RhPd (space group P4/mmm), on the lattice of CoPd
functional: revPBE
electronic density of states near the Fermi level (within about 0.2 eV): 1.510 states/eV per atom
average vF: 3.987 10⁵ m/s

LuTl3 (space group Pm-3m), on the lattice of LaTl3
functional: DFT (PBE)
remark: doubtful
electronic density of states near the Fermi level (within about 0.2 eV): 0.621 states/eV per atom

La2Co2O3Se2 (space group I4/mmm), no spin
functional: DFT (PBEsol)
remark: doubtful
electronic density of states near the Fermi level (within about 0.2 eV): 0.568 states/eV per atom
energy difference ΔE relative to the calculation started from ferromagnetic (FM) order: -26.77 meV per Co atom

Ti3Al (space group Fm-3m)
functional: DFT-LDA
electronic density of states near the Fermi level (within about 0.2 eV): 1.627 states/eV per atom
average vF: 1.899 10⁵ m/s
degree of spin polarisation around EF: 3.99 %
shear modulus (VRH average): 19.76 GPa
Hill-averaged Young's modulus: 56.29 GPa
C11: 128.1 GPa
expt.: Ti3Al (P63/mmc): shear modulus 59 GPa; Ti3Al (α2, P63/mmc): Young's modulus 145 GPa

MnPtAgAl (space group F-43m)
functional: DFT (PBE)
electronic density of states near the Fermi level (within about 0.2 eV): 0.426 states/eV per atom
average vF: 6.884 10⁵ m/s
degree of spin polarisation around EF: -24.10 %
max. atomic spin moment ms: 4.034 μB

Ta2Nb2CN3 (space group P4/mmm), at 6 GPa
functional: revTPSS
electronic density of states near the Fermi level (within about 0.2 eV): 0.456 states/eV per atom

BC8 germanium
functional: DFT (PBE)
electronic density of states near the Fermi level (within about 0.2 eV): 0.189 states/eV per atom
energy difference ΔE with respect to the P43212 phase: -2.83 meV per atom

InGaAsSb (space group P3m1), +1.6% biaxial strain in the (10-10) plane
functional: DFT-LDA
electronic density of states near the Fermi level (within about 0.2 eV): 0.118 states/eV per atom
strain energy per atom: 4.209 meV per atom
mean in-plane stress σ∥ (positive = tensile): 1.607 GPa

Ti2IrCu (space group P4/mmm), on the lattice of Ti2CoCu
functional: DFT (r2SCAN)
electronic density of states near the Fermi level (within about 0.2 eV): 0.738 states/eV per atom
average vF: 2.434 10⁵ m/s

Ta2W3C2N3 (space group Pm)
functional: DFT-LDA
electronic density of states near the Fermi level (within about 0.2 eV): 0.191 states/eV per atom

TaMoN2 (space group P6_3/mmc), +1.5% biaxial strain in the (10-10) plane
functional: DFT (PBE)
electronic density of states near the Fermi level (within about 0.2 eV): 0.282 states/eV per atom
strain energy per atom: 10.79 meV per atom
mean in-plane stress σ∥ (positive = tensile): 10.91 GPa

Au2In (space group P6_3/mmc)
functional: DFT (r2SCAN)
electronic density of states near the Fermi level (within about 0.2 eV): 0.248 states/eV per atom

NiAs-type TiSe (space group P63/mmc)
functional: DFT (r2SCAN)
electronic density of states near the Fermi level (within about 0.2 eV): 0.645 states/eV per atom
average vF: 2.569 10⁵ m/s

Sn2Zr3CGe4 (space group Imm2)
functional: SCAN
electronic density of states near the Fermi level (within about 0.2 eV): 0.188 states/eV per atom

NbMoS2Se2 (space group P3m1)
functional: LAK
electronic density of states near the Fermi level (within about 0.2 eV): 0.447 states/eV per atom

ScHf2Nb (space group Pmm2), +0.75% biaxial strain in the (001) plane
functional: optB88-vdW
electronic density of states near the Fermi level (within about 0.2 eV): 0.947 states/eV per atom
average vF: 2.892 10⁵ m/s